Calculated properties

formula, space group, case, expt., theory, remark, result
TaIr5, #12, constrained to the TaPt5 lattice, -, r2SCAN meta-GGA, -, DOS within ~0.2 eV of E_F 0.875 states/eV per atom
MAX-phase Zr2InN, -, (0001) plane strained biaxially by +1.5%, -, PET-OMat-S (machine-learned potential), -, minimum optical phonon frequency ω_min at the Γ point (imaginary modes negative) 59.16 cm⁻¹
CsK4CuO2Se, #123, "+1.5% [001] uniaxial strain, lateral dimensions fixed", -, PBEsol+D3, -, computed smallest valence-to-conduction band gap at the same k-point 1.190 eV
Cu2MnZrSe4, Amm2, on the lattice of Cu2MnZrS4, -, HSE06 hybrid DFT, doubtful, max. atomic spin moment m_s 4.341 Bohr magnetons
ZrRu3B, Pm-3m, -, -, DFT (PBEsol), without LO-TO splitting, highest phonon wavenumber at q = 0 (without LO–TO splitting) 648 cm⁻¹
Al4PAs3, #38, -, -, MGGAC, -, effective mass of electrons 0.32 m_e
Al4NP3, #8, -, -, DFT (PBEsol), -, longitudinal wave velocity of the polycrystalline aggregate 8.156 km s⁻¹; transverse acoustic velocity v_T in polycrystalline form 4.517 km s⁻¹; Debye temperature from elastic constants 577.6 K
NbCu2Al3, #123, -, -, HSE06 hybrid DFT, doubtful: it includes the strain energy of another functional's geometry, E_form -0.2 eV per atom
Pb5Se4Te, #12, -, -, GFN1-xTB (tight binding), -, minimum optical phonon frequency ω_min at the Γ point (imaginary modes negative) -49.61 cm⁻¹
InN, -, under uniaxial strain of -1.6% in the [11-20] direction, "InN (F-43m): highest zone-centre phonon = 457 cm⁻¹ (film, Raman scattering)", GFN1-xTB (tight binding), without LO-TO splitting, highest phonon wavenumber at q = 0 (without LO–TO splitting) 434 cm⁻¹
RbRhF6, R-3m, -, -, DFT-LDA, -, cell volume per atom 14 Å^3/atom
CoGe2I6, C2/m, -, -, r2SCAN meta-GGA, doubtful, effective mass of electrons 4.54 m_e
CdIn2SnO6, #146, under uniaxial strain of -1.5% in the [1-100] direction, -, MS1, -, computed electronic band gap 1.4 eV
ZrIn2Ga, #139, -, -, HSE06 hybrid DFT, -, DOS within ~0.2 eV of E_F 0.258 states/eV per atom; average Fermi velocity 8.435 10⁵ m/s; Hill shear modulus 64.86 GPa; polycrystalline Young's modulus (Hill) 157.9 GPa; C11 161.9 GPa; C12 85.66 GPa
Si, Ia-3, at 6 GPa, "Si (Fd-3m): shear modulus = 66.6 GPa (isotropic aggregate from single-crystal elastic constants); Si (Fd-3m) at ambient pressure: Young's modulus = 160 GPa (300 K, nominal value), Poisson's ratio = 0.28 (298 K)", DFT (PBEsol), -, Hill shear modulus 62.83 GPa; polycrystalline Young's modulus (Hill) 159.7 GPa; C11 206.5 GPa; C12 71.06 GPa; C44 59.78 GPa; Poisson's ratio (Hill) 0.271
Au2NiGa, #123, -, -, HSE06 hybrid DFT, -, Debye temperature from elastic constants 208.1 K
SrRu2GeP, I4mm, -, -, r2SCAN meta-GGA, -, DOS within ~0.4 eV of E_F 0.436 states/eV per atom
gamma′-Ni3Al, Pm-3m, +0.8% biaxial strain in the (001) plane, "unstrained Ni3Al (cubic Cu3Au type (L1_2), Pm-3m): ordered moment = 0.075 μB (for Ni, magnetisation)", r2SCAN+rVV10, -, DOS within ~0.2 eV of E_F 0.550 states/eV per atom; average Fermi velocity 3.164 10⁵ m/s; spin polarization near E_F -62.18 %; max. atomic spin moment m_s 0.355 Bohr magnetons; strain-induced change in total energy 1.053 meV/atom; mean in-plane stress (negative in compression) 1.848 GPa
RbInC2O6, #148, -, -, DFT (PBEsol), -, computed electronic band gap 3.4 eV
Sn7C, #25, -, -, DFT (PBEsol), without LO-TO splitting, highest phonon wavenumber at q = 0 (without LO–TO splitting) 491 cm⁻¹
Zr2RuIn, #123, -, -, WC, -, cell volume per atom 19 Å^3/atom
ZrPt2Cu, I4/mmm, -, -, r2SCAN+SOC, -, DOS within ~0.2 eV of E_F 0.387 states/eV per atom; average Fermi velocity 5.512 10⁵ m/s
IrRhPt4Al6, I4/mmm, -, -, PET-OMat-S (machine-learned potential), -, E_form -1.0 eV per atom
ScInN2, #25, -, -, DFT (PBEsol), -, cell volume per atom 12 Å^3/atom
Mg3CoMn6O16, #156, -, -, SevenNet-l3i5 (machine-learned potential), not the ground state, Hill shear modulus 53.63 GPa; polycrystalline Young's modulus (Hill) 141.9 GPa; highest Γ-point phonon frequency of the simulation cell 666.4 cm⁻¹; excess enthalpy over a mechanical mixture of P63mc Mg2Mn3O8 and P63mc Co2Mn3O8 -0.110 meV/atom; Poisson's ratio (Hill) 0.323; longitudinal wave velocity of the polycrystalline aggregate 6.918 km s⁻¹
La3Zn2Ga, #123, -, -, PET-OMat-S (machine-learned potential), -, C44 32.13 GPa; Poisson's ratio (Hill) 0.289; longitudinal wave velocity of the polycrystalline aggregate 3.454 km s⁻¹; transverse acoustic velocity v_T in polycrystalline form 1.881 km s⁻¹; Debye temperature from elastic constants 208.9 K
SnMgSe2, #186, under uniaxial strain of +1.6% in the [1-100] direction, -, rVV10, -, cell volume per atom 29 Å^3/atom
BaSr3S4, #123, -, -, r2SCAN meta-GGA, -, direction-averaged hole mass m_h (harmonic mean) 0.579 m_e; Hill shear modulus 31.89 GPa; polycrystalline Young's modulus (Hill) 78.88 GPa; C11 89.89 GPa; C12 41.33 GPa
Ga6PAs4Sb, #25, -, -, DFT (PBEsol), -, E_form -0.3 eV per atom
Ta2IrCo3, #166, -, -, r2SCAN+rVV10, -, DOS within ~0.2 eV of E_F 0.913 states/eV per atom; spin polarization near E_F -16.14 %; max. atomic spin moment m_s 1.619 Bohr magnetons
ZrSi3C4, #160, -, -, optB88-vdW, -, effective mass of electrons 0.53 m_e
GaAlAs2, #25, -, -, DD-r2SCANH, -, computed electronic band gap 2.2 eV